Simulation summary

Compound	Symmetry	System	Functional	Calculated bandgap [eV]	experiment
HfTiGe2	Amm2	-	PBEsol+SOC	0.00	-
PbCd5S3Se3	Cm	+2.25% shear, axes [100] and [010]	HSE06@PBE	1.51	-
SnGeO4	Cmmm	+2.25% shear, axes [010] and [001]	PBE0@PBE	3.07	-
PdCoNi2	F-43m	-	BLYP	0.00	-
CoNi2CuAl4	Pmmm	+1.5% uniaxial strain along [001], other dimensions held	DFT (PBEsol)	0.00	-
TaOS	Pmn21	under an applied pressure of 1.5 GPa	DFT (PBE)	0.00	-
InGaAlN3	Cm	-	PBE0@PBE	3.05	-
HfSiO4	Imm2	with the lattice vectors of GeSiO4	PBEsol+U	4.49	unstrained HfSiO4 (amorphous): band gap = 6.0 eV
Ag2As2S3Te3	Cm	+0.5% (001) biaxial strain	DFT (PBEsol)	0.00	-
alpha-quartz SiO2	P3221	(0001)-plane biaxial strain: +2%, cell clamped out of plane	PBE0@PBE	8.15	unstrained SiO2 (quartz, P3121): band gap = 9.0 eV (approximate)
Hf2ZrS6	P-3m1	-	HSE06@PBE	1.89	-
pyrite-type SnO2	Pa-3	under an applied pressure of 2 GPa	HSE06@PBE	2.24	SnO2 (P42/mnm): band gap = 3.7 eV (n-type)
Ta2NbW3	Cmmm	-	DFT-LDA	0.00	-
NbCrN2	P4/mmm	under uniaxial strain of -1.5% in the [100] direction	HSE06 hybrid DFT	0.00	-
Ruddlesden-Popper Ba2PbO4	-	-	HSE06@PBE	2.35	band gap = 1.7 eV (tetragonal, powder)
Pb2BiTaO6	Fm-3m	-	r2SCAN meta-GGA	1.00	-